CuInS2 (P63/mmc), Zn substituting for Cu, 1 in 8 by GGA-PBE -> lattice parameter a 3.966 Å, unit-cell parameter c 14.08 Å, average distance from the dopant site to its 2 nearest neighbors 2.153 Å, change in average atomic volume 1.574 %
CdZnAl4O8 (F-43m), Ge substituting for Al, 25% Ge by GGA-PBE -> lattice parameter a 8.487 Å, average distance from the dopant site to its 6 nearest neighbors 2.094 Å, change in average atomic volume 5.404 %
ε-InSe (P-6m2) by PBE+D3(BJ) -> lattice parameter a 4.032 Å, unit-cell parameter c 16.58 Å, theoretical density 5.513 g/cm^3, average nearest-neighbor distance 2.659 Å, average interlayer spacing 8.291 Å; vs observed: a = 4.005, c = 16.64 Å (X-ray diffraction); InSe (phase not stated): density = 5.55 g/cm³
InAlSb2 (P3m1), Si substituting for Al, under -1.2% of biaxial strain in the (0001) plane, 1 in 9 by GGA-PBE -> lattice parameter a 4.477 Å, unit-cell parameter c 7.510 Å, average distance from the dopant site to its 4 nearest neighbors 2.690 Å, change in average atomic volume 0.099 %
ZrSnS2Te2 (P3m1), La substituting for Zr, 1 in 4 by PBE+D3(BJ) -> lattice parameter a 3.929 Å, unit-cell parameter c 11.81 Å, average distance from the dopant site to its 3 nearest neighbors 2.726 Å, change in average atomic volume 0.677 %
hexagonal ScAl2P3 (P-6m2, #187) by GGA-PBE -> lattice parameter a 3.625 Å, unit-cell parameter c 9.041 Å, theoretical density 3.095 g/cm^3, average nearest-neighbor distance 2.548 Å, closest atom–atom distance 2.514 Å
LuScB2O6 (R-3), Ca substituting for Lu, 1 in 4 by GGA-PBE -> lattice parameter a 4.892 Å, unit-cell parameter c 16.06 Å, average distance from the dopant site to its 6 nearest neighbors 2.370 Å, change in average atomic volume 1.355 %
KNaTiO3 (C2/c) by GGA-PBEsol -> lattice parameter a 5.761 Å, unit cell dimension b 10.99 Å, unit-cell parameter c 5.441 Å, theoretical density 3.073 g/cm^3, average nearest-neighbor distance 2.067 Å, conventional unit cell angle β 97.55 deg